Simulation summary

According to r2SCAN, Y4Ga12Sn [Im-3m] has a volume of 19.9 Å³ per atom.
At the r2SCAN level, the zirconium platinum hydride ZrPtH [No. 129] shows a volume of 13.3 Å³ per atom.
At the r2SCAN+rVV10 level, Rb₂CaEuBi₂ intermetallic [No. 115] shows a volume of 43.5 Å³ per atom.
At the r2SCAN+rVV10 level, C₆H₉FO₄ [No. 19] shows a volume of 8.5 Å³ per atom. In the lab, C6H9FO4 (P212121) shows a volume of 8.98 Å³/atom (150 K, diffraction).
At the r2SCAN+rVV10 level, the barium tin antimonide BaSn₂Sb₂ [No. 166] shows a volume of 34.0 Å³ per atom.
At the r2SCAN level, the terbium manganese copper phosphide Tb₂Mn₃Cu₉P₇ [No. 174] shows a volume of 14.2 Å³ per atom. When it is measured, the volume is 14.40 Å³/atom (173 K, diffraction).
At the r2SCAN+rVV10 level, C₄₄H₃₂ [No. 2] shows a volume of 9.3 Å³ per atom. When it is measured, the volume is 9.82 Å³/atom (173 K, diffraction).
At the r2SCAN+rVV10 level, LuBr2Cl [C2] shows a volume of 31.4 Å³ per atom.
At the r2SCAN level, B1 S3 Se4 Y8 [No. 166] shows a volume of 22.5 Å³ per atom.
At the r2SCAN+rVV10 level, Cl1 I3 Th1 [No. 12] shows a volume of 42.0 Å³ per atom.
At the r2SCAN level, Ti₃Co₂Ir intermetallic [No. 164] shows a volume of 14.0 Å³ per atom.
According to r2SCAN, Cu3 F2 S1 [No. 44] has a volume of 12.5 Å³ per atom.
At the r2SCAN level, the barium iron nickel arsenide BaFeNiAs₂ [No. 119] shows a volume of 20.6 Å³ per atom.
According to r2SCAN, BaCa2Ga2Al2 [R-3m] has a volume of 27.2 Å³ per atom.
According to r2SCAN+U, NaMn7O12 [Im-3] has a volume of 9.8 Å³ per atom.
At the r2SCAN level, SrPdIn6 [P4/mmm] shows a volume of 26.0 Å³ per atom.